C12H16I3KMnO15 (P1): calculated and measured properties

Volume. Measurements give 12.11 Å³/atom (296 K, diffraction). Calculations give 11.68 Å³/atom with r²SCAN+U+rVV10.